With DFT (PBEsol), we obtain for ordered Pb2SnSe0.5S0.5Te2 [C2] (remark: doubtful: it relaxed to a cell whose proportions differ from the given one's by over 8%) an enthalpy of formation of -0.38 eV/atom. Calculations on C49 ZrSi2 (uniaxial strain ∥ [100]: +3%) with DFT (PBEsol) yield an atomic volume of 16.5 Å3/atom. As measured, unstrained ZrSi2 (Cmcm) has a volume of 16.71 Å³/atom (diffraction). Calculations on Sr2LaRuO6 [P-1] with r2SCAN meta-GGA (remark: not the ground state) yield a magnetic moment per atom of 0.30 Bohr magnetons per atom. With SG4, we obtain for CaPdAl6 [P4/mmm] (-2.4% biaxial strain parallel to (001)) an atomic volume of 18.6 Å3/atom. With DFT (PBEsol), we obtain for Ta4CuNi2 [Cmmm] an isotropic aggregate V_P of 5.025 km/s, a transverse acoustic velocity v_T in polycrystalline form of 2.777 km/s and a Debye temperature from elastic constants of 377.7 K. With DFT (PBEsol), we obtain for ordered Rb0.5Na0.5CuSe [P-3m1] an enthalpy of formation of -0.62 eV/atom. Calculations on TiAuGa [F-43m] with DFT (PBEsol) (remark: doubtful) yield a static k value of 28.0. Calculations on CsCa4P2As [P4/mmm] with r2SCAN meta-GGA yield a calculated band-gap energy of 0.99 eV. With DFT-LDA, we obtain for ZrRuNiSi2 [I-4m2] an enthalpy of formation of -0.83 eV/atom. Calculations on Li2RaGeSe4 [I-42m] with LDA+SOC yield a calculated band-gap energy of 1.38 eV. Calculations on CaAl2S4 [P-42m] with HSE12 yield an atomic volume of 24.8 Å3/atom. Calculations on ordered ScSe0.5S0.5 [R-3m] with AM05 yield a density of states N(E) averaged over approximately E_F ± 0.2 eV of 0.492 states/eV per atom and an average Fermi velocity of 4.137 10⁵ m/s. With SevenNet-l3i5 (machine-learned potential), we obtain for Al2Ga2S5Se [C2] a Hill-averaged shear modulus G_H of 27.82 GPa, an aggregate Young's modulus Y (VRH) of 75.39 GPa, a ν_VRH of 0.355, an isotropic aggregate V_P of 5.675 km/s, a transverse acoustic velocity v_T in polycrystalline form of 2.692 km/s and a Debye temperature from elastic constants of 339.6 K. Calculations on BaPb3SbSe2Br [Immm] with r2SCAN meta-GGA (remark: doubtful: the cell and its end members may not have kept one structure) yield a mixing enthalpy with respect to I4/mmm Ba4SbSe2Br and I4/mmm Pb4SbSe2Br of 12.43 meV atom⁻¹. Calculations on Ta6IrPd [I4/mmm] with DFT (PBEsol) yield a density of states N(E) averaged over approximately E_F ± 0.2 eV of 0.870 states/eV per atom, a Hill-averaged shear modulus G_H of 63.26 GPa, an aggregate Young's modulus Y (VRH) of 174.1 GPa, a second-order elastic constant C11 of 353.1 GPa, a second-order elastic constant C12 of 177.6 GPa and a second-order elastic constant C13 of 182.6 GPa. With HSE06 hybrid DFT, we obtain for Ag2Al [C2/c] (remark: doubtful: it includes the strain energy of another functional's geometry) an enthalpy of formation of -0.06 eV/atom.